Relaxed structures from a DFT study of Nb on Si's site in HfSiO4 (I41/amd)

They can include metastable forms and reference structures, such as a clean host or a free molecule. Learned potentials proposed many of the starting structures, and made any amorphous part.

A periodic cell (Hf16NbO64Si15, charge +1), relaxed in r2SCAN with forces of up to 0.36 eV/Å left:
96
Lattice="6.5812 -6.5812 5.9708 6.5812 6.5812 5.9708 -6.5812 -6.5812 5.9708" pbc="T T T"
O -1.213 -1.624 2.647
O 1.213 -1.622 2.647
Si 0 -1.64 3.729
Hf 3.38 1.644 3.782
O 3.297 -2.861 4.15
O 3.309 -0.424 4.152
O 0.001 -2.855 4.808
O 0 -0.404 4.797
Hf -0.001 -4.936 5.224
Si 3.293 -1.643 5.226
O -2.082 -4.936 5.641
O 2.083 -4.938 5.641
O -4.533 -4.938 5.655
O 4.532 -4.936 5.653
O 2.087 1.646 5.707
O 4.527 1.646 5.658
O 2.075 -1.64 6.3
O 4.513 -1.631 6.299
Si -3.297 -4.937 6.721
Si 3.296 -4.937 6.72
Hf 0 -1.661 6.706
Hf 6.583 -1.555 6.666
Hf 6.583 4.845 6.667
Si 3.313 1.645 6.753
O 6.578 -6.268 6.972
O 6.584 -3.603 6.977
O 0 -6.149 7.116
O 0 -3.725 7.116
O 6.581 0.445 7.137
O 6.582 2.846 7.139
O -3.31 -6.151 7.802
O 3.313 -6.149 7.802
O -3.312 -3.724 7.803
O 3.312 -3.725 7.804
O 3.323 0.426 7.821
O 3.324 2.863 7.822
Hf -3.294 -8.225 8.21
Hf 3.294 -8.225 8.214
Si 0 -4.937 8.19
Nb 6.581 -4.938 8.211
Hf 3.293 -1.649 8.211
Si 6.582 1.644 8.23
O -1.219 -8.195 8.599
O 1.219 -8.194 8.598
O -1.219 -1.68 8.599
O 1.219 -1.68 8.598
O 5.368 -1.667 8.618
O 7.795 -1.666 8.619
O -1.2 -4.937 9.284
O 1.2 -4.937 9.282
O 5.369 1.643 9.303
O 7.793 1.643 9.305
O 5.248 -4.937 9.447
O 7.914 -4.943 9.444
Si 0 -8.206 9.667
Si 0 -1.669 9.667
Si 6.581 -1.652 9.7
Hf 3.306 1.645 9.716
Hf 9.856 1.646 9.71
Hf 3.2 -4.937 9.757
O 3.285 -9.443 10.121
O 3.275 -7.005 10.123
O 3.275 -2.868 10.122
O 9.887 -2.867 10.121
O 3.285 -0.43 10.12
O 9.879 -0.431 10.121
O -0.001 -9.432 10.712
O 0 -0.442 10.711
O -0.001 -6.992 10.761
O -0.001 -2.882 10.761
O 6.583 -2.89 10.765
O 6.581 -0.439 10.781
Hf 0.001 -11.518 11.073
Si 3.289 -8.225 11.195
Hf 0.003 -4.938 11.197
Si 3.289 -1.648 11.195
Si 9.875 -1.649 11.196
Hf 6.58 -4.938 11.317
O 2.055 -4.936 11.63
O 4.496 -4.936 11.682
O 2.068 -8.212 12.268
O 4.507 -8.222 12.27
O 2.07 -1.661 12.269
O 4.506 -1.653 12.27
O 8.658 -1.652 12.272
O 11.093 -1.663 12.27
Si 3.268 -4.937 12.725
Hf 6.58 -1.632 12.679
O 6.583 -6.16 13.119
O 6.583 -3.713 13.118
O 3.257 -6.156 13.793
O 3.256 -3.717 13.793
Hf 3.287 -8.229 14.177
Si 6.581 -4.937 14.182
O 5.357 -4.937 15.244
O 7.806 -4.936 15.244

A periodic cell (Hf16NbO64Si15, charge -1, atomic moments summing to 1.6 μB), relaxed in r2SCAN:
96
Lattice="6.5812 -6.5812 5.9708 6.5812 6.5812 5.9708 -6.5812 -6.5812 5.9708" pbc="T T T"
O -1.215 -1.605 2.648
O 1.216 -1.604 2.649
Si 0 -1.632 3.724
Hf 3.304 1.645 3.814
O 3.29 -2.858 4.15
O 3.315 -0.431 4.154
O 0 -2.868 4.789
O -0.002 -0.45 4.843
Hf 0 -4.937 5.225
Si 3.293 -1.644 5.225
O -4.489 -4.937 5.61
O 4.487 -4.936 5.609
O -2.071 -4.937 5.66
O 2.07 -4.937 5.661
O 4.533 1.645 5.669
O 2.098 1.647 5.796
O 2.079 -1.647 6.299
O 4.505 -1.624 6.297
Hf 6.581 -1.633 6.636
Hf 6.581 4.925 6.638
Si -3.305 -4.937 6.726
Si 3.305 -4.937 6.726
Hf 0 -1.66 6.694
O 6.578 -6.254 6.811
O 6.58 -3.616 6.81
Si 3.345 1.645 6.785
O 0 -6.146 7.111
O 0 -3.728 7.111
O 6.582 0.433 7.143
O 6.582 2.858 7.144
O -3.33 -6.153 7.801
O 3.331 -6.152 7.802
O -3.332 -3.722 7.803
O 3.331 -3.721 7.801
O 3.36 0.419 7.844
O 3.362 2.87 7.846
Hf -3.304 -8.214 8.211
Hf 3.305 -8.214 8.21
Si 0.001 -4.937 8.2
Nb 6.583 -4.933 8.21
Hf 3.304 -1.66 8.21
Si 6.581 1.645 8.22
O -1.225 -8.157 8.575
O 1.226 -8.156 8.576
O -1.225 -1.716 8.576
O 1.225 -1.716 8.576
O 5.366 -1.686 8.619
O 7.796 -1.686 8.617
O -1.212 -4.937 9.277
O 1.213 -4.937 9.277
O 5.373 1.644 9.31
O 7.79 1.644 9.31
Si 0 -8.173 9.635
O 5.263 -4.938 9.609
O 7.901 -4.947 9.61
Si 0 -1.7 9.636
Si 6.582 -1.661 9.694
Hf 3.304 1.644 9.726
Hf 9.858 1.644 9.727
Hf 3.28 -4.937 9.782
O 3.292 -9.439 10.121
O 3.27 -7.013 10.125
O 3.269 -2.86 10.124
O 9.893 -2.861 10.124
O 3.291 -0.434 10.122
O 9.871 -0.434 10.121
O 0 -9.42 10.624
O 0.002 -0.452 10.625
O 0 -6.985 10.752
O 0 -2.888 10.753
O 6.584 -2.845 10.809
O 6.581 -0.427 10.761
Hf -0.001 -11.517 11.108
Si 3.289 -8.226 11.196
Hf 0 -4.936 11.195
Si 3.289 -1.648 11.196
Si 9.874 -1.648 11.195
Hf 6.582 -4.939 11.283
O 2.049 -4.936 11.639
O 4.484 -4.937 11.766
O 2.076 -8.206 12.267
O 4.502 -8.229 12.271
O 2.076 -1.668 12.268
O 11.087 -1.669 12.267
O 4.503 -1.647 12.269
O 8.661 -1.645 12.27
Hf 6.582 -1.633 12.664
Si 3.237 -4.937 12.755
O 6.582 -6.174 13.134
O 6.581 -3.7 13.134
O 3.219 -6.162 13.815
O 3.22 -3.712 13.816
Hf 3.277 -8.241 14.182
Si 6.582 -4.936 14.181
O 5.344 -4.937 15.228
O 7.818 -4.936 15.229

A periodic cell (Hf16NbO64Si15, charge -3, atomic moments summing to 1.5 μB), relaxed in r2SCAN with forces of up to 0.20 eV/Å left:
96
Lattice="6.5812 -6.5812 5.9708 6.5812 6.5812 5.9708 -6.5812 -6.5812 5.9708" pbc="T T T"
O 1.208 -1.63 2.643
O -1.223 -1.541 2.652
Si 0.001 -1.624 3.725
Hf 3.141 1.647 3.733
O 3.288 -2.831 4.136
O 3.309 -0.421 4.129
O -0.003 -2.867 4.78
O 0.022 -0.456 4.85
Hf 0.118 -4.938 5.243
Si 3.286 -1.625 5.212
O 4.525 -4.936 5.449
O -4.469 -4.938 5.596
O -2.048 -4.938 5.646
O 2.171 -4.935 5.621
O 2.164 1.638 5.702
O 4.588 1.647 5.68
O 2.063 -1.572 6.267
O 4.497 -1.649 6.294
Hf 6.59 4.949 6.649
Si -3.287 -4.936 6.705
Hf 6.591 -1.659 6.65
Hf 0.009 -1.639 6.694
Si 3.573 -4.933 6.83
Si 3.379 1.645 6.752
O 6.631 -6.253 6.918
O 6.64 -3.616 6.92
O -0.014 -6.152 7.111
O -0.014 -3.721 7.111
O 6.612 0.429 7.138
O 6.613 2.863 7.14
O 2.929 -6.25 7.696
O 2.921 -3.621 7.696
O -3.333 -6.165 7.762
O -3.329 -3.703 7.758
O 3.352 0.424 7.823
O 3.346 2.865 7.823
Hf -3.315 -8.232 8.201
Hf 3.256 -8.206 8.192
Si -0.079 -4.936 8.197
Nb 5.94 -4.935 8.192
Hf 3.259 -1.666 8.194
Si 6.591 1.645 8.213
O -1.234 -8.202 8.578
O 1.2 -8.192 8.595
O -1.234 -1.676 8.576
O 1.202 -1.674 8.598
O 5.36 -1.749 8.618
O 7.792 -1.658 8.617
O -1.3 -4.936 9.249
O 1.094 -4.937 9.318
O 5.373 1.647 9.28
O 7.779 1.64 9.318
O 7.777 -4.931 9.45
Hf 3.194 -4.937 9.47
Si -0.019 -8.196 9.651
Si -0.02 -1.675 9.65
Si 6.581 -1.667 9.694
Hf 3.326 1.644 9.723
Hf 9.855 1.646 9.731
O 5.124 -4.967 9.952
O 3.302 -9.432 10.119
O 3.251 -7.005 10.066
O 3.267 -2.873 10.069
O 9.89 -2.869 10.1
O 9.872 -0.458 10.104
O 3.306 -0.444 10.118
O 0.001 -9.428 10.671
O -0.008 -0.443 10.671
O -0.021 -6.998 10.752
O -0.019 -2.874 10.751
O 6.587 -2.839 10.815
O 6.575 -0.427 10.752
Hf 0.033 -11.517 11.134
Si 3.292 -8.191 11.167
Hf 0.028 -4.936 11.194
Si 3.294 -1.683 11.168
Si 9.868 -1.664 11.182
Hf 6.636 -4.936 11.292
O 2.187 -4.937 11.585
O 2.078 -8.191 12.241
O 4.505 -8.176 12.249
O 4.791 -4.903 12.243
O 2.074 -1.679 12.236
O 8.641 -1.716 12.233
O 4.502 -1.692 12.256
O 11.077 -1.643 12.266
Hf 6.589 -1.653 12.664
Si 3.314 -4.929 12.761
O 6.773 -6.197 13.158
O 6.797 -3.673 13.16
O 3.155 -6.168 13.821
O 3.133 -3.7 13.829
Hf 3.267 -8.219 14.172
Si 6.63 -4.934 14.164
O 5.377 -4.927 15.177
O 7.835 -4.942 15.27

A periodic cell (Hf16NbO64Si15, charge -2, atomic moments summing to 0.8 μB), relaxed in r2SCAN with forces of up to 0.15 eV/Å left:
96
Lattice="6.5812 -6.5812 5.9708 6.5812 6.5812 5.9708 -6.5812 -6.5812 5.9708" pbc="T T T"
O 1.208 -1.626 2.641
O -1.218 -1.543 2.643
Si 0 -1.623 3.726
Hf 3.153 1.646 3.734
O 3.3 -0.422 4.128
O 3.302 -2.842 4.151
O -0.006 -2.868 4.779
O 0.012 -0.456 4.852
Hf 0.077 -4.937 5.234
Si 3.287 -1.623 5.216
O -4.465 -4.936 5.582
O -2.051 -4.936 5.648
O 2.163 -4.936 5.613
O 4.562 -4.934 5.584
O 2.146 1.644 5.703
O 4.572 1.646 5.664
O 2.064 -1.575 6.274
O 4.499 -1.64 6.298
Hf 6.588 -1.629 6.65
Hf 6.588 4.92 6.649
Si -3.293 -4.936 6.706
Hf 0.005 -1.644 6.694
Si 3.37 1.645 6.745
Si 3.436 -4.935 6.8
O 6.662 -6.248 6.901
O 6.665 -3.622 6.902
O -0.01 -6.148 7.107
O -0.009 -3.724 7.107
O 6.606 0.43 7.142
O 6.606 2.862 7.143
O 2.941 -6.242 7.707
O 2.937 -3.629 7.706
O -3.348 -6.162 7.766
O -3.347 -3.71 7.766
O 3.35 0.429 7.822
O 3.349 2.862 7.823
Hf -3.313 -8.234 8.201
Hf 3.263 -8.22 8.196
Si -0.069 -4.936 8.199
Nb 6.088 -4.935 8.156
Hf 3.263 -1.651 8.196
Si 6.599 1.645 8.217
O -1.235 -8.189 8.58
O 1.204 -8.194 8.599
O -1.235 -1.683 8.579
O 1.204 -1.676 8.599
O 5.363 -1.747 8.613
O 7.79 -1.663 8.613
O -1.297 -4.936 9.247
O 1.113 -4.936 9.314
O 5.381 1.645 9.289
O 7.79 1.645 9.321
Hf 3.24 -4.935 9.479
O 7.741 -4.936 9.462
Si -0.02 -8.195 9.651
Si -0.02 -1.677 9.651
Si 6.58 -1.667 9.696
Hf 3.333 1.645 9.716
Hf 9.865 1.645 9.742
O 5.195 -4.943 9.863
O 3.303 -9.425 10.114
O 3.279 -6.992 10.071
O 3.282 -2.88 10.071
O 9.881 -2.868 10.099
O 3.303 -0.447 10.115
O 9.885 -0.448 10.122
O -0.01 -9.427 10.673
O -0.011 -0.444 10.674
O -0.023 -6.998 10.757
O -0.023 -2.874 10.756
O 6.59 -2.837 10.821
O 6.574 -0.423 10.75
Hf 0.058 -11.517 11.104
Si 3.295 -8.185 11.168
Hf 0.029 -4.936 11.187
Si 3.295 -1.686 11.168
Si 9.868 -1.666 11.187
Hf 6.62 -4.936 11.309
O 2.147 -4.936 11.6
O 4.73 -4.932 12.141
O 2.073 -8.181 12.236
O 2.072 -1.691 12.235
O 8.645 -1.714 12.244
O 4.499 -8.188 12.259
O 4.499 -1.683 12.26
O 11.08 -1.65 12.269
Hf 6.586 -1.647 12.663
Si 3.291 -4.935 12.758
O 6.734 -6.192 13.164
O 6.736 -3.679 13.164
O 3.162 -6.163 13.834
O 3.16 -3.708 13.836
Hf 3.268 -8.219 14.173
Si 6.617 -4.936 14.174
O 5.376 -4.935 15.212
O 7.835 -4.936 15.259

A periodic cell (Hf16NbO64Si15, charge -2, atomic moments summing to 2.2 μB), relaxed in r2SCAN with forces of up to 0.15 eV/Å left:
96
Lattice="6.5812 -6.5812 5.9708 6.5812 6.5812 5.9708 -6.5812 -6.5812 5.9708" pbc="T T T"
O -1.221 -1.581 2.637
O 1.211 -1.6 2.636
Si -0.001 -1.599 3.717
Hf 3.167 1.646 3.753
O 3.296 -2.857 4.15
O 3.298 -0.431 4.131
O -0.019 -2.858 4.765
O 0.029 -0.458 4.877
Hf -0.027 -4.936 5.188
Si 3.296 -1.635 5.211
O -4.471 -4.935 5.579
O -2.082 -4.936 5.642
O 2.036 -4.935 5.581
O 4.481 -4.936 5.618
O 2.164 1.645 5.715
O 4.58 1.645 5.663
O 2.083 -1.636 6.287
O 4.507 -1.628 6.289
Hf 6.592 -1.687 6.639
Hf 6.592 4.977 6.638
Si -3.319 -4.936 6.712
Si 3.245 -4.936 6.656
Hf 0.007 -1.649 6.693
O 6.648 -6.206 6.844
O 6.646 -3.666 6.845
Si 3.382 1.645 6.75
O -0.03 -6.144 7.089
O -0.03 -3.727 7.089
O 6.617 0.429 7.12
O 6.617 2.862 7.12
O 3.169 -6.172 7.707
O 3.169 -3.699 7.707
O -3.348 -6.16 7.771
O -3.347 -3.711 7.771
O 3.346 0.425 7.821
O 3.347 2.865 7.821
Hf -3.314 -8.226 8.196
Hf 3.288 -8.235 8.189
Si -0.082 -4.936 8.183
Hf 3.288 -1.636 8.19
Si 6.585 1.645 8.191
Nb 6.116 -4.937 8.313
O -1.231 -8.176 8.568
O 1.223 -8.132 8.585
O -1.231 -1.695 8.568
O 1.224 -1.739 8.585
O 5.36 -1.71 8.608
O 7.792 -1.69 8.607
O -1.29 -4.936 9.252
O 1.127 -4.936 9.271
O 5.358 1.646 9.267
O 7.761 1.646 9.308
Hf 3.218 -4.936 9.544
O 7.764 -4.936 9.509
Si -0.009 -8.172 9.636
Si -0.009 -1.7 9.636
Si 6.581 -1.691 9.688
Hf 3.288 1.645 9.714
Hf 9.842 1.645 9.696
O 5.133 -4.937 10.022
O 3.3 -9.427 10.106
O 3.27 -7.003 10.058
O 3.271 -2.868 10.059
O 9.879 -2.859 10.102
O 3.3 -0.444 10.107
O 9.877 -0.433 10.121
O -0.012 -9.414 10.64
O -0.011 -0.458 10.639
O -0.008 -6.983 10.746
O -0.008 -2.889 10.745
O 6.562 -0.432 10.735
O 6.609 -2.833 10.847
Hf 0.028 -11.517 11.153
Si 3.291 -8.191 11.163
Hf 0.028 -4.936 11.19
Si 3.292 -1.68 11.164
Si 9.877 -1.654 11.182
Hf 6.633 -4.936 11.363
O 2.218 -4.936 11.557
O 2.077 -8.192 12.235
O 2.077 -1.68 12.235
O 4.497 -8.181 12.253
O 4.8 -4.936 12.314
O 4.497 -1.69 12.253
O 8.665 -1.654 12.257
O 11.089 -1.661 12.26
Hf 6.588 -1.642 12.663
Si 3.308 -4.936 12.771
O 6.78 -6.205 13.199
O 6.78 -3.667 13.199
O 3.117 -6.165 13.834
O 3.118 -3.707 13.835
Hf 3.267 -8.226 14.168
Si 6.598 -4.936 14.195
O 5.341 -4.936 15.22
O 7.817 -4.936 15.279

A periodic cell (Hf16NbO64Si15, atomic moments summing to 0.8 μB), relaxed in r2SCAN:
96
Lattice="6.5812 -6.5812 5.9708 6.5812 6.5812 5.9708 -6.5812 -6.5812 5.9708" pbc="T T T"
O -1.202 -1.602 2.63
O 1.224 -1.62 2.662
Si -0.002 -1.635 3.727
Hf 3.334 1.638 3.793
O 3.327 -0.434 4.144
O 3.303 -2.868 4.157
O -0.005 -2.862 4.796
O -0.051 -0.434 4.828
Hf 0 -4.936 5.223
Si 3.292 -1.643 5.223
O 4.503 -4.986 5.621
O -4.502 -4.885 5.619
O -2.073 -4.929 5.649
O 2.074 -4.94 5.649
O 4.527 1.646 5.659
O 2.089 1.662 5.742
O 2.068 -1.634 6.288
O 4.502 -1.609 6.302
Si -3.3 -4.933 6.719
Si 3.3 -4.938 6.72
Hf -0.008 -1.658 6.7
Hf 6.573 -1.599 6.652
Hf 6.59 4.895 6.653
Si 3.325 1.652 6.763
O 6.737 -6.245 6.89
O 6.429 -3.62 6.888
O 0.002 -6.146 7.113
O -0.001 -3.724 7.114
O 6.578 0.44 7.137
O 6.586 2.856 7.138
O -3.313 -6.159 7.783
O 3.33 -6.138 7.816
O -3.333 -3.734 7.816
O 3.316 -3.712 7.785
O 3.33 0.431 7.83
O 3.346 2.875 7.827
Hf -3.291 -8.224 8.208
Hf 3.305 -8.212 8.207
Si 0 -4.935 8.195
Nb 6.581 -4.932 8.208
Hf 3.292 -1.646 8.208
Si 6.582 1.647 8.221
O -1.214 -8.184 8.585
O 1.229 -8.169 8.59
O -1.229 -1.7 8.59
O 1.216 -1.685 8.587
O 5.358 -1.668 8.632
O 7.784 -1.682 8.599
O -1.209 -4.939 9.279
O 1.208 -4.931 9.279
O 5.371 1.647 9.303
O 7.792 1.644 9.303
O 7.893 -5.096 9.526
O 5.268 -4.785 9.529
Si 0.006 -8.191 9.653
Si -0.005 -1.678 9.653
Si 6.584 -1.654 9.697
Hf 9.859 1.637 9.719
Hf 3.304 1.655 9.716
Hf 3.247 -4.927 9.763
O 3.302 -9.427 10.107
O 3.288 -6.999 10.128
O 3.256 -2.855 10.115
O 9.875 -2.871 10.127
O 3.281 -0.421 10.128
O 9.862 -0.443 10.108
O 0.015 -9.427 10.672
O -0.015 -0.443 10.674
O -0.001 -6.989 10.757
O 0.002 -2.88 10.758
O 6.634 -2.858 10.794
O 6.586 -0.428 10.768
Hf 0 -11.516 11.094
Si 3.288 -8.222 11.194
Hf -0.001 -4.934 11.193
Si 3.29 -1.646 11.194
Si 9.876 -1.648 11.193
Hf 6.581 -4.936 11.293
O 2.054 -4.933 11.63
O 4.492 -4.95 11.715
O 2.064 -8.222 12.259
O 4.492 -8.237 12.281
O 2.081 -1.679 12.273
O 4.515 -1.657 12.259
O 8.671 -1.635 12.28
O 11.099 -1.648 12.26
Si 3.256 -4.941 12.735
Hf 6.591 -1.631 12.669
O 6.58 -6.164 13.122
O 6.583 -3.706 13.122
O 3.234 -6.164 13.797
O 3.249 -3.721 13.802
Hf 3.277 -8.24 14.18
Si 6.582 -4.935 14.179
O 5.352 -4.937 15.235
O 7.81 -4.933 15.236

A periodic cell (Hf16NbO64Si15, charge -5), relaxed in r2SCAN with forces of up to 0.30 eV/Å left:
96
Lattice="6.5812 -6.5812 5.9708 6.5812 6.5812 5.9708 -6.5812 -6.5812 5.9708" pbc="T T T"
O 1.216 -1.59 2.65
O -1.21 -1.592 2.683
Si 0.018 -1.627 3.741
Hf 3.085 1.656 3.721
O 3.389 -2.82 4.112
O 3.25 -0.415 4.117
O 0.022 -2.879 4.779
O 0.111 -0.494 4.888
Hf 0.095 -4.928 5.234
Si 3.345 -1.619 5.201
O 4.518 -5.066 5.451
O -4.467 -4.995 5.588
O 2.168 -4.87 5.595
O -2.034 -4.934 5.665
O 2.122 1.601 5.704
O 4.537 1.641 5.664
O 4.59 -1.486 6.215
O 2.127 -1.74 6.256
Hf 6.644 -1.606 6.59
Si -3.293 -4.93 6.693
Hf 0.077 -1.654 6.734
Hf 6.573 5.14 6.722
O 6.834 -3.555 6.788
Si 3.346 1.598 6.769
Si 3.51 -4.733 6.852
O 6.393 -6.07 7.024
O 0.025 -6.132 7.089
O -0.114 -3.715 7.122
O 6.596 0.458 7.158
O 6.588 2.917 7.154
O 3.194 -6.256 7.688
O -3.345 -3.685 7.737
O -3.342 -6.142 7.774
O 3.369 0.403 7.848
O 3.322 2.864 7.795
O 2.344 -3.947 7.899
Hf 3.405 -2.209 8.076
Hf -3.303 -8.215 8.197
Hf 3.294 -8.195 8.189
Si -0.081 -4.936 8.212
Nb 5.645 -4.271 8.202
Si 6.596 1.695 8.214
O 1.216 -8.158 8.567
O -1.219 -8.109 8.567
O 5.458 -1.941 8.595
O 1.234 -1.685 8.584
O -1.204 -1.627 8.618
O 7.852 -1.604 8.617
O -1.346 -4.913 9.228
O 5.399 1.671 9.306
O 7.801 1.651 9.302
O 1 -5.13 9.412
O 7.724 -4.851 9.423
Si 0 -8.164 9.63
Hf 3.131 -4.973 9.551
Si 0.044 -1.67 9.668
Si 6.652 -1.702 9.691
Hf 3.322 1.561 9.688
Hf 9.89 1.641 9.749
O 5.157 -5.253 9.783
O 3.319 -9.489 10.14
O 3.238 -7.068 10.073
O 9.884 -2.867 10.098
O 9.875 -0.465 10.093
O 3.241 -2.907 10.171
O 3.39 -0.402 10.216
O -0.021 -9.432 10.587
O 0.01 -2.877 10.744
O 0.059 -0.444 10.725
O 6.572 -0.442 10.725
O 0.005 -7.006 10.773
O 6.594 -2.846 10.836
Hf 0.016 -11.514 11.173
Si 3.333 -8.242 11.167
Hf 6.607 -4.98 11.212
Hf -0.03 -4.903 11.219
Si 3.287 -1.653 11.188
Si 9.887 -1.66 11.182
O 2.11 -4.94 11.643
O 4.703 -4.85 12.053
O 2.125 -8.164 12.244
O 8.651 -1.686 12.221
O 11.103 -1.676 12.25
O 4.55 -8.193 12.251
O 4.5 -1.703 12.288
O 2.069 -1.612 12.277
Si 3.297 -4.908 12.749
Hf 6.591 -1.647 12.663
O 6.712 -6.179 13.132
O 6.735 -3.665 13.162
O 3.221 -6.153 13.808
O 3.161 -3.684 13.82
Hf 3.317 -8.211 14.166
Si 6.635 -4.93 14.163
O 5.372 -4.939 15.159
O 7.83 -4.958 15.26

A periodic cell (Hf16NbO64Si15, charge -5, atomic moments summing to 1.6 μB), relaxed in r2SCAN with forces of up to 0.25 eV/Å left:
96
Lattice="6.5812 -6.5812 5.9708 6.5812 6.5812 5.9708 -6.5812 -6.5812 5.9708" pbc="T T T"
O 1.214 -1.609 2.646
O -1.216 -1.619 2.688
Si 0.018 -1.634 3.74
Hf 3.086 1.667 3.721
O 3.389 -2.818 4.119
O 3.239 -0.41 4.123
O 0.012 -2.883 4.785
O 0.151 -0.505 4.889
Hf 0.062 -4.922 5.233
Si 3.34 -1.614 5.207
O 4.492 -5.103 5.471
O -4.439 -5.058 5.565
O 2.144 -4.861 5.601
O -2.024 -4.934 5.67
O 2.098 1.618 5.685
O 4.519 1.652 5.66
O 4.572 -1.483 6.236
O 2.122 -1.76 6.261
Hf 6.643 -1.639 6.616
Si -3.289 -4.934 6.69
Hf 0.077 -1.649 6.736
Hf 6.581 5.1 6.711
Si 3.428 -4.714 6.799
O 7.056 -3.561 6.775
Si 3.32 1.621 6.757
O 6.437 -6.114 7.046
O 0.033 -6.132 7.095
O -0.108 -3.716 7.135
O 6.596 0.453 7.159
O 6.586 2.91 7.151
O 3.293 -6.182 7.718
O -3.331 -3.683 7.731
O -3.343 -6.137 7.785
O 3.336 0.428 7.837
O 3.305 2.892 7.784
O 2.333 -3.957 7.933
Nb 5.75 -4.293 8.141
Hf 3.408 -2.241 8.068
Hf -3.305 -8.21 8.2
Hf 3.299 -8.182 8.196
Si -0.063 -4.941 8.225
Si 6.592 1.688 8.213
O 1.211 -8.173 8.586
O -1.223 -8.1 8.568
O 5.471 -1.944 8.585
O 1.245 -1.672 8.586
O -1.201 -1.627 8.62
O 7.853 -1.597 8.628
O -1.335 -4.919 9.239
O 5.388 1.675 9.3
O 7.797 1.651 9.304
O 1.018 -5.159 9.423
O 7.713 -4.809 9.391
Si -0.015 -8.173 9.646
Hf 3.188 -4.963 9.6
O 5.181 -5.378 9.74
Si 0.051 -1.667 9.67
Si 6.648 -1.681 9.697
Hf 3.306 1.556 9.675
Hf 9.892 1.641 9.741
O 3.305 -9.488 10.146
O 3.22 -7.07 10.069
O 9.879 -2.861 10.104
O 9.863 -0.461 10.085
O 3.253 -2.909 10.175
O 3.416 -0.414 10.188
O -0.094 -9.437 10.611
O 0.016 -2.883 10.739
O 0.061 -0.447 10.732
O 6.56 -0.43 10.729
O -0.005 -7.02 10.79
O 6.594 -2.839 10.827
Hf 0.018 -11.51 11.237
Si 3.328 -8.237 11.171
Hf 6.563 -4.988 11.173
Hf -0.037 -4.923 11.218
Si 3.298 -1.646 11.182
Si 9.886 -1.648 11.182
O 2.09 -4.936 11.644
O 4.649 -4.822 11.982
O 4.557 -8.188 12.243
O 11.102 -1.663 12.25
O 8.657 -1.637 12.238
O 2.137 -8.124 12.259
O 4.503 -1.689 12.29
O 2.079 -1.612 12.27
Si 3.278 -4.898 12.745
Hf 6.586 -1.649 12.672
O 6.672 -6.168 13.125
O 6.696 -3.66 13.16
O 3.233 -6.141 13.805
O 3.159 -3.677 13.819
Hf 3.318 -8.205 14.161
Si 6.616 -4.924 14.169
O 5.349 -4.935 15.161
O 7.817 -4.938 15.257

A periodic cell (Hf16NbO64Si15, charge -4, atomic moments summing to 0.7 μB), relaxed in r2SCAN with forces of up to 0.32 eV/Å left:
96
Lattice="6.5812 -6.5812 5.9708 6.5812 6.5812 5.9708 -6.5812 -6.5812 5.9708" pbc="T T T"
O 1.206 -1.576 2.642
O -1.222 -1.6 2.684
Si 0.012 -1.629 3.739
Hf 3.087 1.656 3.724
O 3.328 -2.82 4.117
O 3.277 -0.412 4.134
O 0.028 -2.883 4.778
O 0.097 -0.496 4.888
Hf 0.096 -4.937 5.234
Si 3.318 -1.621 5.206
O 4.502 -4.984 5.453
O -4.463 -5.038 5.578
O -2.048 -4.972 5.646
O 2.163 -4.908 5.603
O 2.124 1.594 5.705
O 4.546 1.643 5.674
O 2.115 -1.686 6.283
O 4.553 -1.615 6.255
Hf 6.648 -1.605 6.592
Si -3.296 -4.944 6.694
Hf 0.057 -1.653 6.727
Hf 6.563 5.133 6.724
Si 3.499 -4.8 6.849
O 6.863 -3.555 6.812
Si 3.349 1.588 6.762
O 6.381 -6.064 7.026
O 0.006 -6.141 7.099
O -0.109 -3.721 7.114
O 6.592 0.455 7.149
O 6.598 2.913 7.149
O 3.152 -6.249 7.712
O -3.342 -3.69 7.725
O -3.341 -6.147 7.784
O 2.448 -3.823 7.816
O 3.375 0.368 7.824
O 3.314 2.832 7.815
Hf -3.312 -8.216 8.2
Hf 3.283 -8.22 8.196
Si -0.099 -4.935 8.206
Nb 5.701 -4.314 8.212
Hf 3.356 -1.987 8.164
Si 6.592 1.689 8.209
O 1.208 -8.165 8.575
O -1.231 -8.14 8.569
O 5.462 -1.919 8.604
O 1.231 -1.66 8.612
O -1.206 -1.638 8.61
O 7.858 -1.601 8.619
O -1.34 -4.914 9.241
O 7.792 1.642 9.303
O 5.387 1.659 9.296
O 1.026 -5.061 9.373
O 7.732 -4.869 9.429
Hf 3.136 -4.965 9.54
Si -0.013 -8.168 9.632
Si 0.023 -1.658 9.679
Si 6.66 -1.695 9.696
Hf 3.321 1.562 9.692
Hf 9.874 1.644 9.736
O 5.153 -5.259 9.789
O 3.306 -9.489 10.138
O 3.228 -7.061 10.066
O 9.881 -2.867 10.098
O 3.383 -0.493 10.102
O 9.892 -0.459 10.101
O 3.256 -2.928 10.159
O -0.018 -9.422 10.613
O 0.02 -0.43 10.732
O 6.579 -0.442 10.736
O -0.022 -6.995 10.763
O -0.001 -2.862 10.758
O 6.601 -2.848 10.834
Hf 0.016 -11.505 11.174
Si 3.324 -8.235 11.163
Hf 6.61 -4.98 11.221
Hf -0.025 -4.894 11.21
Si 3.288 -1.675 11.187
Si 9.884 -1.661 11.183
O 2.121 -4.951 11.616
O 4.705 -4.834 12.051
O 2.118 -8.155 12.242
O 4.542 -8.195 12.244
O 8.652 -1.69 12.232
O 4.496 -1.689 12.278
O 11.089 -1.675 12.268
O 2.063 -1.601 12.256
Si 3.297 -4.909 12.741
Hf 6.59 -1.654 12.665
O 6.701 -6.183 13.137
O 6.743 -3.672 13.16
O 3.221 -6.151 13.804
O 3.144 -3.683 13.81
Hf 3.314 -8.211 14.164
Si 6.629 -4.932 14.166
O 5.368 -4.926 15.168
O 7.83 -4.969 15.262
